Relaxed structures from a DFT study of P on O's site in GeO2 (P42/mnm)

They can include metastable forms and reference structures, such as a clean host or a free molecule. Learned potentials proposed many of the starting structures, and made any amorphous part.

A periodic cell (Ge32O63P, charge +7), relaxed in r2SCAN with forces of up to 0.20 eV/Å left:
96
Lattice="0 8.8233 -5.7402 8.8233 0 -5.7402 -8.8233 0 -5.7402" pbc="T T T"
O 0.949 7.97 -15.861
O -1.269 7.448 -14.394
O 1.369 5.759 -14.309
O -3.482 7.924 -12.988
O 0.911 3.527 -12.856
O -0.82 5.257 -12.939
Ge -2.11 6.597 -12.911
Ge 2.201 6.626 -12.885
O 0.892 7.997 -12.935
O 5.466 8.014 -12.757
O -1.342 3.112 -11.467
Ge -4.349 4.401 -11.466
Ge 4.435 4.422 -11.456
Ge -0.005 4.473 -11.49
O -3.041 5.808 -11.468
O 1.335 5.79 -11.462
O 3.085 7.429 -11.458
O -1.336 7.519 -11.468
P -7.298 8.532 -11.425
Ge 4.268 8.781 -11.427
O -5.863 7.829 -11.327
O -3.63 8.074 -10.056
O 5.447 8.059 -10.117
O -0.9 0.918 -10.021
Ge -2.184 2.393 -9.956
Ge 2.131 2.471 -9.955
O -3.522 3.606 -10.015
O 0.8 3.595 -10.049
O 5.331 3.573 -10.041
O 3.528 5.228 -10.026
O -5.175 5.279 -10.04
O -0.848 5.276 -10.021
Ge 6.68 6.446 -10.009
Ge -2.119 6.608 -10.043
Ge 2.197 6.629 -10.038
O 0.882 7.996 -9.992
Ge -6.512 6.443 -9.93
O 1.45 1.31 -8.686
Ge -4.34 0.023 -8.638
Ge -0.029 0.036 -8.587
O -3.048 1.408 -8.59
O 5.718 1.392 -8.622
O 3.172 3.009 -8.589
O -5.693 3.065 -8.627
O -1.297 3.115 -8.554
Ge -8.749 4.373 -8.594
Ge -4.377 4.421 -8.559
Ge 0 4.434 -8.578
Ge 4.479 4.42 -8.633
O -3.077 5.823 -8.616
O 1.324 5.759 -8.63
O 5.791 5.761 -8.587
O 3.122 7.44 -8.59
O -5.686 7.499 -8.591
O -1.31 7.482 -8.552
Ge -4.218 8.726 -8.451
Ge 2.281 6.41 -7.276
O -5.212 0.84 -7.153
O 3.602 0.809 -7.171
O -0.836 0.884 -7.166
Ge -2.162 2.249 -7.158
Ge -6.515 2.282 -7.213
Ge 6.641 2.373 -7.225
O 0.95 3.563 -7.189
O 5.301 3.587 -7.172
O 3.639 5.26 -7.16
Ge -2.157 6.458 -7.175
Ge 2.257 2.187 -7.149
O -3.52 3.577 -7.146
O -5.284 5.249 -7.147
O -0.782 5.25 -7.128
O 1.018 8.005 -7.028
Ge -4.12 0.015 -5.879
Ge 0.04 0.015 -5.726
Ge 7.145 0.131 -5.688
O -7.324 1.223 -5.659
O 1.398 1.337 -5.734
O -3.055 1.423 -5.714
O 5.808 1.366 -5.721
O -5.694 2.95 -5.664
O 3.148 3.032 -5.73
O -1.288 3.055 -5.73
Ge 0.075 4.341 -5.725
O -3.053 5.734 -5.719
O 1.486 5.784 -5.728
O -1.22 7.286 -5.721
O 3.555 0.838 -4.269
O -0.854 0.874 -4.296
Ge -2.151 2.239 -4.297
Ge 2.232 2.201 -4.301
O 0.953 3.559 -4.288
O -0.761 5.223 -4.301
Ge -0.024 0.067 -2.865
O -1.279 3.073 -2.885
O 1.369 1.35 -2.8
O -0.936 0.884 -1.409

A periodic cell (Ge32O63P, charge +6, atomic moments summing to 0.7 μB), relaxed in r2SCAN with forces of up to 0.19 eV/Å left:
96
Lattice="0 8.8233 -5.7402 8.8233 0 -5.7402 -8.8233 0 -5.7402" pbc="T T T"
O 0.938 7.969 -15.862
O -1.284 7.462 -14.383
O 1.361 5.754 -14.306
O 0.91 3.529 -12.859
O -0.829 5.262 -12.933
Ge -2.138 6.625 -12.897
Ge 2.207 6.628 -12.887
O -3.511 7.974 -12.901
O 0.9 7.998 -12.939
O 5.454 8.041 -12.796
O -1.336 3.108 -11.466
Ge -4.337 4.398 -11.466
Ge 4.435 4.42 -11.459
Ge 0.004 4.471 -11.485
O -3.022 5.781 -11.47
O 1.34 5.791 -11.464
O 5.759 5.752 -11.461
O 3.096 7.429 -11.461
O -1.299 7.494 -11.469
O -5.914 7.738 -11.386
P -7.322 8.523 -11.44
Ge 4.274 8.79 -11.447
O 0.833 3.578 -10.051
O 5.459 8.065 -10.122
O -0.909 0.909 -10.032
Ge -2.179 2.387 -9.957
Ge 2.171 2.425 -9.961
O -3.518 3.595 -10.016
O 5.336 3.591 -10.038
O 3.532 5.231 -10.027
O -5.175 5.274 -10.045
O -0.839 5.27 -10.018
Ge 6.669 6.454 -10
Ge -2.127 6.615 -10.04
Ge 2.204 6.628 -10.039
O -3.528 7.979 -10.036
O 0.896 7.997 -9.992
Ge -6.523 6.422 -9.936
O 1.432 1.315 -8.675
Ge -4.338 0.024 -8.596
Ge -0.028 0.039 -8.59
O -3.044 1.409 -8.585
O 5.755 1.41 -8.621
O 3.167 3.02 -8.582
O -5.692 3.072 -8.634
O -1.286 3.104 -8.556
Ge -8.758 4.383 -8.59
Ge -4.368 4.418 -8.564
Ge 0.017 4.425 -8.584
Ge 4.474 4.422 -8.627
O -3.059 5.789 -8.609
O 1.336 5.761 -8.626
O 5.765 5.789 -8.578
O 3.134 7.437 -8.592
O -5.702 7.476 -8.607
O -1.283 7.466 -8.544
Ge -4.269 8.786 -8.536
Ge 2.29 6.418 -7.266
O 3.585 0.82 -7.174
O -5.251 0.853 -7.154
O -0.828 0.883 -7.166
Ge -2.152 2.246 -7.153
Ge -6.517 2.283 -7.225
Ge 6.647 2.376 -7.226
O 0.953 3.562 -7.187
O 5.306 3.587 -7.176
O -5.281 5.247 -7.154
O 3.634 5.256 -7.151
Ge -2.164 6.465 -7.184
Ge 2.254 2.19 -7.145
O -3.516 3.575 -7.146
O -0.786 5.244 -7.136
O 0.994 7.997 -7.048
Ge -4.196 0.096 -5.755
Ge 0.041 0.008 -5.726
Ge 7.118 0.124 -5.698
O -7.342 1.218 -5.673
O 1.394 1.338 -5.73
O -3.013 1.432 -5.717
O 5.8 1.375 -5.723
O -5.699 2.972 -5.684
O 3.151 3.032 -5.727
O -1.272 3.065 -5.731
Ge 0.074 4.355 -5.725
O 1.459 5.766 -5.73
O -1.225 7.287 -5.723
O 3.565 0.827 -4.264
O -0.847 0.869 -4.295
Ge -2.139 2.25 -4.303
Ge 2.237 2.198 -4.301
O 0.954 3.566 -4.286
O -0.775 5.229 -4.296
Ge -0.024 0.059 -2.862
O -1.268 3.077 -2.885
O 1.358 1.356 -2.81
O -0.931 0.885 -1.402

A periodic cell (Ge78O155P, charge +7), relaxed in r2SCAN with forces of up to 0.13 eV/Å left:
234
Lattice="0 13.235 2.8701 -13.235 0 2.8701 8.8233 4.4117 11.4803" pbc="T T T"
O -5.297 0.854 1.438
O -0.954 0.915 1.421
O -0.89 5.295 1.441
Ge -2.248 2.429 1.505
O 1.403 1.303 2.756
O -11.773 1.207 2.936
O -7.485 1.41 2.875
O -3.084 1.414 2.854
O -10.146 2.943 2.935
O -5.763 3.067 2.859
O -1.349 3.131 2.91
Ge -8.776 4.446 2.879
Ge -4.447 4.442 2.888
Ge -0.032 4.5 2.908
O -3.083 5.746 2.876
O 1.353 5.765 2.866
O -1.363 7.436 2.874
O -5.769 7.453 2.869
Ge -0.018 8.712 2.872
Ge -4.444 8.763 2.867
O -3.101 10.113 2.872
O -1.292 11.693 2.872
O 0.872 12.366 4.202
O -3.436 12.461 4.213
Ge -6.575 2.232 4.323
Ge -2.235 2.232 4.329
Ge 2.217 2.18 4.323
O 0.875 3.539 4.265
O -12.491 3.603 4.289
O -7.948 3.551 4.304
O -3.58 3.556 4.307
O -9.71 5.209 4.31
O -5.291 5.252 4.327
O -0.852 5.286 4.341
Ge -11.006 6.608 4.304
Ge -6.598 6.596 4.31
Ge -2.229 6.59 4.319
Ge 2.24 6.589 4.315
O -7.931 7.948 4.29
O -3.547 7.943 4.303
O 0.902 7.969 4.304
O -5.252 9.638 4.323
O -0.825 9.634 4.293
O -9.6 9.658 4.331
Ge -6.588 10.917 4.306
Ge -2.227 10.853 4.332
Ge -11.152 2.49 4.385
Ge -8.556 13.241 5.577
O -10.104 2.998 5.743
O 3.092 3.033 5.736
O -1.345 3.063 5.738
Ge 0.022 4.387 5.744
O 1.362 5.745 5.734
O -7.475 5.771 5.745
O -10.141 7.455 5.74
O -5.754 7.452 5.747
O -1.359 7.453 5.738
O 3.083 7.475 5.737
Ge -8.747 8.722 5.745
O -11.793 10.181 5.739
O -5.77 11.897 5.714
O -1.337 11.863 5.671
Ge -4.384 13.271 5.736
Ge -0.086 13.266 5.726
O -5.766 3.045 5.762
Ge -8.765 4.428 5.752
Ge -4.403 4.401 5.761
O -3.071 5.742 5.752
Ge -4.399 8.746 5.751
Ge -0.019 8.749 5.756
O -7.478 10.171 5.763
O -3.089 10.154 5.758
O 1.316 10.163 5.769
P -11.754 12.923 5.783
O -10.326 12.239 5.892
O 3.543 9.713 7.136
O -3.541 12.386 7.14
O 0.843 12.413 7.107
O -8.112 12.463 7.131
O -0.867 14.128 7.142
Ge -6.622 2.193 7.192
O -7.95 3.541 7.18
O -3.555 3.537 7.186
O 0.88 3.54 7.173
O 5.311 3.567 7.208
O -9.678 5.234 7.169
O -5.27 5.242 7.191
O -0.845 5.25 7.171
O 3.559 5.254 7.178
Ge -6.583 6.584 7.19
Ge -2.192 6.579 7.182
Ge 2.211 6.603 7.172
O -7.923 7.944 7.195
O -3.532 7.932 7.183
O 0.861 7.95 7.18
O -5.233 9.64 7.172
O -9.596 9.661 7.15
O -0.865 9.67 7.154
Ge -6.516 10.948 7.169
Ge -2.193 11.024 7.178
Ge 2.179 11.056 7.201
O -5.284 14.088 7.16
Ge -10.956 10.796 7.28
O -5.747 3.046 8.627
O -1.353 3.061 8.607
Ge -8.811 4.397 8.619
Ge -4.407 4.388 8.623
Ge 0.007 4.397 8.593
Ge 4.429 4.432 8.611
O -3.069 5.731 8.623
O 1.345 5.747 8.613
O -7.48 5.754 8.612
O 5.748 5.818 8.625
O -1.342 7.449 8.611
O -5.742 7.466 8.615
O 3.06 7.474 8.602
Ge -8.781 8.789 8.629
Ge -4.369 8.789 8.613
Ge -0.017 8.816 8.604
Ge 4.358 8.862 8.587
O -7.482 10.202 8.587
O -3.059 10.17 8.6
O 1.318 10.188 8.596
O -10.191 11.921 8.565
O -5.792 11.907 8.579
O -1.346 11.9 8.585
O 3.042 11.91 8.605
Ge -4.408 13.238 8.601
Ge -0.011 13.247 8.593
O -7.541 14.57 8.572
O -3.075 14.581 8.603
O 1.352 14.572 8.593
Ge -8.702 13.115 8.742
Ge 4.404 13.24 8.652
O 0.852 3.523 10.037
O -0.883 5.236 10.048
O 3.546 5.268 10.047
Ge -6.628 6.622 10.024
Ge -2.211 6.593 10.027
Ge 2.17 6.637 10.028
Ge 6.577 6.837 9.965
O 0.849 7.974 10.045
O 5.207 8.016 10.046
O -5.234 9.674 10.023
O -0.871 9.681 10.034
O 3.51 9.713 10.022
Ge -6.569 10.98 10.049
Ge -2.205 11.035 10.033
Ge 2.162 11.049 10.036
O -3.566 12.368 10.03
O 0.837 12.386 10.025
O -9.678 14.046 10.019
O -5.301 14.072 10.031
O -0.871 14.097 10.027
Ge -2.21 15.437 10.039
Ge 2.221 15.445 10.049
O -3.562 3.561 10.105
O -5.289 5.269 10.058
O -3.53 7.941 10.061
O -7.954 7.983 10.062
O -7.93 12.32 10.122
O 5.255 12.37 10.057
O 3.541 14.09 10.057
Ge -0.007 4.389 11.424
O -5.724 7.512 11.441
O -1.325 7.464 11.45
Ge 4.208 4.353 11.477
Ge -4.479 4.455 11.484
Ge 7.077 4.548 11.478
O 1.352 5.739 11.489
O 5.769 5.803 11.481
O 3.06 7.488 11.457
O 7.439 7.543 11.475
Ge -4.369 8.842 11.467
Ge 0.001 8.857 11.467
Ge 4.345 8.9 11.467
O -7.474 10.148 11.471
O -3.046 10.157 11.481
O 1.328 10.176 11.479
O 5.741 10.166 11.468
O -5.752 11.867 11.477
O -1.349 11.88 11.475
O 3.044 11.877 11.472
O 7.459 11.851 11.478
Ge -4.423 13.226 11.468
Ge -0.024 13.24 11.458
Ge 4.37 13.205 11.483
O -7.494 14.584 11.487
O -3.084 14.581 11.472
O 1.34 14.575 11.46
O 5.734 14.571 11.464
O 3.107 16.283 11.512
O -3.071 5.734 11.553
O -0.836 5.247 12.928
O -5.35 5.314 12.936
Ge -2.148 6.705 12.862
Ge 2.208 6.685 12.884
O 0.825 7.956 12.916
O 5.204 8.014 12.9
O -0.894 9.632 12.936
O -5.278 9.684 12.88
O 3.514 9.695 12.924
Ge -6.65 11.034 12.896
Ge -2.201 11.035 12.908
Ge 2.185 11.037 12.904
Ge 6.571 11.021 12.914
O -3.56 12.355 12.902
O 0.854 12.369 12.884
O 5.262 12.368 12.909
O 7.987 14.037 12.928
O -5.294 14.066 12.919
O -0.866 14.088 12.922
O 3.548 14.071 12.92
Ge 6.594 15.274 12.889
Ge -6.604 15.437 12.917
Ge -2.217 15.439 12.875
Ge 2.184 15.39 12.888
O -3.551 7.937 12.967
O 5.403 16.875 13.012
Ge -4.456 8.923 14.325
Ge -4.452 13.156 14.324
Ge 0.034 13.192 14.314
O -3.127 14.539 14.293
O 1.356 14.536 14.343
O -3.066 10.179 14.354
O 1.34 10.184 14.352
O -1.329 11.877 14.354
O 3.047 16.218 14.351
O -5.717 16.265 14.427
O -1.383 16.253 14.392
Ge -2.183 15.157 15.653
O 0.856 16.688 15.71
O -3.517 12.384 15.781
O -3.448 16.803 15.931

A periodic cell (Ge78O155P, charge +6, atomic moments summing to 0.7 μB), relaxed in r2SCAN:
234
Lattice="0 13.235 2.8701 -13.235 0 2.8701 8.8233 4.4117 11.4803" pbc="T T T"
O -5.277 0.862 1.437
O -0.963 0.914 1.419
O -0.878 5.289 1.441
Ge -2.243 2.431 1.507
O 1.383 1.309 2.769
O -11.773 1.189 2.927
O -7.423 1.416 2.87
O -3.082 1.42 2.857
O -10.159 2.978 2.914
O -5.744 3.087 2.858
O -1.342 3.128 2.914
Ge -8.784 4.443 2.874
Ge -4.44 4.452 2.887
Ge -0.017 4.487 2.905
O -3.079 5.755 2.872
O -1.36 7.442 2.871
Ge -0.008 8.72 2.868
O -3.104 10.119 2.867
O -1.292 11.69 2.866
O 0.863 12.365 4.198
O -3.416 12.473 4.199
Ge -6.563 2.247 4.319
Ge -2.233 2.236 4.334
Ge 2.213 2.182 4.322
O 0.874 3.542 4.278
O -12.463 3.582 4.288
O -7.951 3.555 4.301
O -3.569 3.567 4.309
O -9.7 5.222 4.309
O -5.282 5.265 4.327
O -0.85 5.288 4.336
Ge -11.005 6.607 4.302
Ge -6.602 6.598 4.307
Ge -2.227 6.597 4.317
Ge 2.237 6.591 4.315
O -7.938 7.941 4.283
O -3.552 7.953 4.303
O 0.893 7.958 4.308
O -9.608 9.649 4.333
O -0.834 9.625 4.294
O -5.268 9.654 4.311
Ge -2.227 10.85 4.329
Ge -6.619 10.961 4.319
Ge -11.114 2.442 4.374
O -7.509 1.347 5.696
O -10.114 3.015 5.749
O 3.087 3.042 5.738
O -1.342 3.068 5.745
Ge -8.77 4.427 5.75
O 1.364 5.747 5.739
O -11.876 5.761 5.735
O -7.473 5.765 5.742
O -10.145 7.457 5.74
O -5.76 7.458 5.744
O -1.36 7.455 5.74
O 3.08 7.476 5.739
Ge -8.741 8.724 5.741
Ge -4.419 8.769 5.746
O -11.833 10.142 5.734
O -5.732 11.887 5.707
O -1.332 11.862 5.669
Ge -8.636 13.334 5.713
Ge -4.382 13.27 5.739
Ge -0.086 13.272 5.726
O -5.755 3.06 5.76
Ge -4.401 4.41 5.761
Ge 0.017 4.398 5.751
O -3.069 5.747 5.751
Ge -0.021 8.748 5.757
O -7.465 10.15 5.755
O -3.093 10.162 5.758
O 1.304 10.151 5.768
O -10.39 12.118 5.81
P -11.78 12.905 5.765
O -9.603 9.651 7.146
O 3.539 9.708 7.134
O -7.998 12.353 7.146
O -3.525 12.396 7.142
O 0.84 12.412 7.109
O -0.873 14.127 7.147
Ge -6.62 2.194 7.182
Ge -2.209 2.207 7.176
O -7.952 3.543 7.179
O -3.551 3.544 7.189
O 0.877 3.547 7.182
O 5.307 3.567 7.203
O -9.677 5.24 7.171
O -5.268 5.251 7.192
O -0.85 5.258 7.18
O 3.559 5.256 7.18
Ge -6.586 6.589 7.185
Ge -2.202 6.591 7.183
Ge 2.211 6.605 7.175
O -7.932 7.936 7.194
O -3.542 7.943 7.179
O 0.857 7.949 7.182
O -5.248 9.657 7.171
O -0.87 9.67 7.156
Ge -6.548 10.985 7.17
Ge -2.195 11.028 7.177
Ge 2.182 11.058 7.188
O -5.269 14.096 7.165
Ge -10.978 10.775 7.265
O -10.207 11.899 8.542
O -5.749 3.05 8.621
O -1.351 3.066 8.616
Ge -8.812 4.4 8.617
Ge -4.409 4.391 8.624
Ge 0.002 4.405 8.611
Ge 4.433 4.433 8.609
O -3.071 5.734 8.623
O -7.48 5.754 8.61
O 1.346 5.75 8.617
O 5.744 5.82 8.621
O -5.748 7.47 8.613
O -1.345 7.454 8.611
O 3.061 7.478 8.604
Ge -8.777 8.793 8.627
Ge -4.384 8.806 8.609
Ge -0.016 8.82 8.603
Ge 4.361 8.866 8.586
O -7.468 10.175 8.598
O -3.06 10.177 8.6
O 1.319 10.191 8.591
O -5.76 11.895 8.591
O -1.342 11.9 8.586
O 3.041 11.911 8.594
Ge -4.404 13.236 8.604
Ge -0.011 13.249 8.594
Ge 4.405 13.239 8.619
O -3.073 14.587 8.61
O 1.345 14.579 8.597
Ge -8.738 13.159 8.656
O 3.545 5.269 10.042
Ge -6.63 6.626 10.022
Ge -2.213 6.596 10.028
Ge 2.172 6.639 10.031
Ge 6.581 6.834 9.966
O 0.852 7.978 10.043
O 5.215 8.024 10.042
O -5.242 9.683 10.029
O -0.866 9.689 10.032
O 3.512 9.716 10.019
Ge -6.586 11.002 10.04
Ge -2.205 11.038 10.033
Ge 2.166 11.052 10.03
O -3.553 12.377 10.035
O 0.841 12.389 10.025
O 5.253 12.374 10.04
O -9.69 14.058 10.006
O -5.29 14.081 10.032
O -0.871 14.1 10.03
O 3.541 14.092 10.042
Ge 2.219 15.448 10.05
O 0.851 3.534 10.056
O -3.566 3.563 10.106
O -0.879 5.241 10.066
O -5.297 5.269 10.055
O -3.535 7.949 10.052
O -7.962 7.977 10.064
O -7.953 12.345 10.065
O -5.728 7.512 11.438
O -1.333 7.482 11.44
Ge 0.001 4.396 11.471
Ge 4.207 4.362 11.476
Ge -4.485 4.46 11.485
Ge 7.054 4.542 11.485
O -3.089 5.747 11.543
O 1.359 5.749 11.492
O 5.761 5.812 11.478
O 3.067 7.492 11.456
O 7.441 7.54 11.475
Ge -4.374 8.846 11.463
Ge 0.003 8.86 11.465
Ge 4.351 8.904 11.466
O -7.483 10.164 11.465
O -3.045 10.161 11.479
O 1.33 10.181 11.474
O 5.744 10.174 11.465
O -5.76 11.88 11.472
O -1.345 11.883 11.474
O 3.043 11.884 11.466
O 7.461 11.857 11.473
Ge -4.421 13.231 11.467
Ge -0.023 13.243 11.46
Ge 4.37 13.209 11.471
O -7.492 14.585 11.479
O -3.082 14.588 11.479
O 1.337 14.581 11.462
O 5.728 14.574 11.455
O 3.106 16.288 11.513
O -5.371 5.312 12.938
O -0.869 5.271 12.92
Ge -2.145 6.704 12.851
Ge 2.22 6.686 12.887
O 0.831 7.961 12.911
O 5.215 8.026 12.899
O -0.886 9.645 12.929
O -5.275 9.685 12.883
O 3.521 9.705 12.919
Ge -6.645 11.037 12.892
Ge -2.199 11.036 12.906
Ge 2.187 11.039 12.901
Ge 6.58 11.027 12.91
O -3.558 12.358 12.9
O 0.859 12.378 12.886
O 5.259 12.374 12.903
O 7.98 14.031 12.921
O -5.289 14.073 12.918
O -0.869 14.091 12.921
O 3.54 14.077 12.914
Ge 6.593 15.27 12.882
Ge -6.606 15.437 12.909
Ge -2.216 15.445 12.888
Ge 2.178 15.399 12.894
O -3.555 7.935 12.957
O 5.4 16.875 13.011
Ge -4.443 8.909 14.329
O -3.06 10.175 14.349
O 1.343 10.18 14.346
O 3.053 11.869 14.345
Ge -4.444 13.162 14.323
Ge 0.031 13.199 14.317
Ge 4.372 13.185 14.347
O -3.119 14.543 14.307
O -1.332 11.881 14.351
O 1.335 14.565 14.353
O 3.031 16.238 14.356
O -5.727 16.268 14.419
O -1.379 16.256 14.396
Ge -2.173 15.175 15.675
O -3.526 12.37 15.775
O 0.828 16.754 15.802
O -3.493 16.802 15.912

A periodic cell (Ge32O63P, charge +7), relaxed in HSE06 with forces of up to 0.16 eV/Å left:
96
Lattice="0 8.8233 -5.7402 8.8233 0 -5.7402 -8.8233 0 -5.7402" pbc="T T T"
O 0.949 7.967 -15.862
O -1.281 7.459 -14.386
O 1.378 5.744 -14.305
O -3.493 7.919 -12.982
O 0.894 3.518 -12.869
O -0.81 5.259 -12.927
Ge -2.114 6.595 -12.906
Ge 2.202 6.62 -12.885
O 0.879 7.991 -12.931
O 5.412 7.957 -12.787
O -1.35 3.098 -11.469
Ge -4.36 4.408 -11.465
Ge 4.444 4.429 -11.456
Ge 0.009 4.459 -11.496
O -3.034 5.81 -11.456
O 1.35 5.774 -11.464
O 3.057 7.438 -11.458
O -1.35 7.52 -11.461
P -7.264 8.521 -11.421
Ge 4.292 8.738 -11.422
O -5.842 7.847 -11.307
O 5.35 7.999 -10.065
O -0.864 0.937 -9.996
Ge -2.202 2.398 -9.951
O -3.541 3.59 -10.026
O 0.785 3.582 -10.043
O 5.305 3.558 -10.039
O 3.552 5.237 -10.027
O -5.169 5.277 -10.032
O -0.83 5.266 -10.028
Ge 6.66 6.473 -9.999
Ge -2.085 6.577 -10.041
Ge 2.196 6.624 -10.04
O 0.868 7.989 -10.007
O -3.677 8.134 -10.046
Ge 2.119 2.486 -9.949
Ge -6.507 6.43 -9.917
O 1.466 1.317 -8.68
Ge -4.353 0.016 -8.638
Ge -0.019 0.031 -8.572
O -3.033 1.404 -8.597
O 5.739 1.395 -8.607
O 3.15 3.021 -8.59
O -5.708 3.07 -8.626
O -1.321 3.127 -8.556
Ge -8.76 4.383 -8.603
Ge -4.377 4.416 -8.557
Ge -0.011 4.43 -8.568
Ge 4.481 4.424 -8.634
O 1.328 5.733 -8.639
O 5.816 5.74 -8.581
O -3.047 5.803 -8.626
O 3.075 7.429 -8.58
O -5.714 7.485 -8.587
O -1.313 7.492 -8.563
Ge -4.225 8.728 -8.438
Ge 2.264 6.378 -7.288
O -5.195 0.845 -7.155
O 3.627 0.81 -7.156
O -0.826 0.889 -7.169
Ge -2.169 2.247 -7.161
Ge -6.515 2.283 -7.217
Ge 6.624 2.393 -7.234
O 0.924 3.566 -7.178
O 5.281 3.58 -7.161
O 3.648 5.268 -7.164
Ge -2.176 6.475 -7.18
Ge 2.261 2.187 -7.146
O -3.537 3.569 -7.149
O -5.261 5.255 -7.146
O -0.776 5.278 -7.127
O 1.022 7.993 -7.012
Ge -4.11 0.019 -5.888
Ge 0.04 0.022 -5.734
Ge 7.319 0.211 -5.717
O -7.308 1.22 -5.658
O 1.405 1.34 -5.738
O 5.884 1.297 -5.721
O -3.038 1.415 -5.724
O -5.721 2.961 -5.663
O 3.126 3.049 -5.733
O -1.315 3.064 -5.732
Ge 0.043 4.337 -5.719
O -3.029 5.724 -5.716
O 1.517 5.793 -5.725
O -1.286 7.343 -5.716
O 3.577 0.843 -4.286
O -0.839 0.889 -4.304
Ge -2.161 2.238 -4.298
Ge 2.239 2.203 -4.308
O 0.929 3.553 -4.292
O -0.756 5.254 -4.307
Ge -0.009 0.073 -2.899
O -1.307 3.095 -2.889
O 1.391 1.341 -2.81
O -0.884 0.917 -1.454

A periodic cell (Ge32O63P, charge +6, net moment 1 μB), relaxed in HSE06 with forces of up to 0.13 eV/Å left:
96
Lattice="0 8.8233 -5.7402 8.8233 0 -5.7402 -8.8233 0 -5.7402" pbc="T T T"
O 0.937 7.959 -15.865
O -1.298 7.478 -14.377
O 1.378 5.736 -14.304
O 0.885 3.516 -12.866
O -0.817 5.27 -12.929
Ge -2.146 6.633 -12.891
Ge 2.209 6.624 -12.89
O -3.528 7.978 -12.894
O 0.89 7.991 -12.939
O 5.395 7.973 -12.813
O -1.357 3.103 -11.468
Ge -4.347 4.406 -11.468
Ge 4.44 4.429 -11.458
Ge 0.002 4.472 -11.491
O -3.016 5.779 -11.468
O 1.358 5.776 -11.465
O 3.062 7.44 -11.46
O -1.312 7.504 -11.47
O -5.91 7.708 -11.398
P -7.289 8.496 -11.435
Ge 4.293 8.748 -11.429
O 5.357 8.009 -10.059
O -0.865 0.94 -10.005
Ge 2.146 2.447 -9.962
O -3.544 3.58 -10.026
O 0.802 3.572 -10.049
O 5.309 3.569 -10.041
O 3.556 5.246 -10.027
O -5.162 5.275 -10.039
O -0.829 5.282 -10.024
Ge 6.65 6.479 -9.991
Ge -2.125 6.617 -10.038
Ge 2.199 6.628 -10.035
O -3.525 7.981 -10.018
O 0.878 7.989 -10.005
Ge -2.196 2.401 -9.947
Ge -6.52 6.402 -9.931
O 1.455 1.314 -8.679
Ge -4.348 0.023 -8.598
Ge -0.013 0.035 -8.575
O -3.021 1.407 -8.592
O 5.757 1.397 -8.623
O 3.146 3.029 -8.593
O -5.717 3.09 -8.638
O -1.315 3.135 -8.557
Ge -8.769 4.389 -8.594
Ge -4.367 4.416 -8.557
Ge 0.002 4.438 -8.577
Ge 4.473 4.422 -8.635
O 1.346 5.738 -8.628
O -3.027 5.763 -8.606
O 5.794 5.764 -8.57
O 3.08 7.435 -8.576
O -5.724 7.473 -8.617
O -1.287 7.481 -8.541
Ge -4.242 8.745 -8.505
Ge 2.283 6.396 -7.267
O 3.621 0.815 -7.163
O -5.229 0.879 -7.177
O -0.804 0.896 -7.171
Ge -2.15 2.249 -7.16
Ge 2.263 2.185 -7.152
Ge -6.511 2.283 -7.231
Ge 6.626 2.39 -7.24
O 0.923 3.556 -7.186
O 5.277 3.57 -7.17
O -5.256 5.262 -7.151
O 3.644 5.258 -7.159
Ge -2.174 6.479 -7.179
O -3.543 3.558 -7.144
O -0.773 5.278 -7.129
O 0.973 7.99 -7.025
Ge -4.188 0.117 -5.751
Ge 0.043 0.012 -5.733
Ge 7.299 0.206 -5.714
O -7.296 1.194 -5.663
O 1.408 1.336 -5.738
O 5.877 1.306 -5.723
O -2.968 1.416 -5.726
O -5.736 2.99 -5.681
O 3.125 3.049 -5.735
O -1.297 3.084 -5.733
Ge 0.061 4.353 -5.722
O -3.035 5.73 -5.714
O 1.48 5.746 -5.727
O -1.292 7.342 -5.711
O 3.583 0.845 -4.28
O -0.827 0.885 -4.3
Ge -2.144 2.249 -4.304
Ge 2.239 2.201 -4.309
O 0.922 3.552 -4.286
O -0.765 5.261 -4.298
Ge -0.01 0.063 -2.89
O -1.307 3.102 -2.891
O 1.377 1.346 -2.817
O -0.894 0.925 -1.446
